Computed values

Compound & Symmetry & Case & observed & Functional & Remark & Depth of the conduction band minimum below the vacuum level in semilocal DFT [eV] & Ionization potential (semilocal DFT) [eV] \\
\hline
(100) Si-I surface & - & - & electron affinity = 3.83 eV ((100) face, angle-resolved UPS), ionisation energy = 5.3 eV (diamond, single crystal, (100) face, clean 2x1 reconstructed surface) & r2SCAN+rVV10 & - & 4.44 & 5.17 \\
(110) monoclinic AgPd2F5 surface & C2/m & - & - & r2SCAN+rVV10 & a learned potential puts a cut that couldn't be used 0.30 J/m² lower; the crystal distorts in a learned potential & 5.41 & 6.17 \\
(010) orthorhombic BaAlH5 surface & Pna21 & - & - & r2SCAN meta-GGA & - & 1.60 & 4.78 \\
(100) monoclinic Ag2CdGeSe2S2 surface & C2 & - & - & r2SCAN+rVV10 & - & 4.56 & 5.23 \\
Ba2SeO5 & I4mm & (100) surface & - & r2SCAN+rVV10 & a learned potential puts a cut that couldn't be used 0.16 J/m² lower & 3.48 & 5.99 \\
(001) orthorhombic Ge4Se9 surface & Pca21 & - & - & r2SCAN+rVV10 & from the mean of two unlike faces & 4.14 & 5.79 \\
(111) tetragonal Cs2HgNiCl6 surface & I4/mmm & - & - & r2SCAN+rVV10 & - & 5.06 & 5.97 \\
(010) triclinic CuNbO3F surface & P-1 & - & - & r2SCAN+rVV10 & - & 5.62 & 7.35 \\
(010) orthorhombic HfGeTe4 surface & Cmc21 & - & - & r2SCAN+rVV10 & - & 4.20 & 4.54 \\
(110) tetragonal Al2GeTe surface & I-42d & - & - & r2SCAN+rVV10 & - & 3.78 & 5.07 \\
SrGeO3 & P21/c & (001) surface & - & r2SCAN+rVV10 & about 0.4 eV more on a face of like energy & 2.84 & 6.86 \\
(001) triclinic CaSb2F12 surface & P-1 & - & - & r2SCAN+rVV10 & - & 5.13 & 11.23 \\
Hg2TeCl3 & P21/c & (10-2) surface & - & r2SCAN+rVV10 & - & 4.72 & 7.11 \\
(100) cubic ordered Mg0.25Hg0.75S surface & P-43m & - & - & r2SCAN+rVV10 & - & 5.16 & 5.92 \\